Simulation summary

With DFT-PBEsol, we obtain for a Sc2ZrPd3(1 1 0) slab in No. 123 (6.8 Å slab) a mean density of states in a window of roughly ±0.2 eV centred on EF of 0.803 states/eV per atom. Calculations on substitutional In on the Ga site (site 2 of 6) in Ga6As5Sb in No. 156 (substitution level 1/18) with DFT (r2SCAN) yield a lattice parameter along the a axis of 4.081 angstrom, a lattice parameter c of 20.01 angstrom, an average distance from the impurity site to the 4 nearest atoms of 2.616 angstrom and a per-atom volume change ΔV/V0 of 1.395 %. With BEEF-vdW, we obtain for a cuprous oxide(1 0 1) slab in No. 96 (7.0 Å slab) (remark: doubtful: it includes the strain energy of another functional's geometry) a surface energy γ of 0.26 J m⁻². With hybrid DFT (HSE06), we obtain for wurtzite-stannite Cu2ZnGeS4 in Pmn21 a photon energy at which the absorption coefficient reaches 10 μm⁻¹ of 3.454 eV, a reflectivity at 589 nm of 20.77 %, an index of refraction n for 589 nm light of 2.674, an extinction coefficient at 589 nm of 0.043, an index of refraction n for 193 nm light of 2.546 and an extinction coefficient at 193 nm of 1.238. In experiments on Cu2ZnGeS4 (I-4), the refractive index is 2.65 (at 886 nm, variable-angle spectroscopic ellipsometry). Calculations on a Tl2PtCl4Br2(1 0 1) slab in No. 139 (5.7 Å slab) with HSE06+BSE yield an Eb^exc of the direct-exciton ground state of 2.086 eV and a spectral position of the lowest-energy bright exciton of 2.552 eV. Calculations on substitutional Ru on the Mg site in geikielite (magnesium titanate) in No. 148 (substitution level 1/8) with HISS (remark: doubtful) yield a calculated largest spacing between adjacent energy levels near the Fermi level of 3.384 eV. Experiment gives undoped MgTiO3 (geikielite, R-3) a band gap of 3.7 eV. Calculations on La2CoSiGe in No. 8 with DFT-PBEsol yield a mean density of states in a window of roughly ±0.4 eV centred on EF of 0.835 states/eV per atom and a ΔH_mix relative to La2CoGe2 (C2/m) and La2CoSi2 (C2/m) of 1.112 meV per atom. Calculations on a neutral Au monovacancy (4-fold site) in SrAu6Ga4 in No. 187 (supercell size: 33 atoms) with MS1 yield a mean density of states in a window of roughly ±0.4 eV centred on EF of 0.342 states/eV per atom.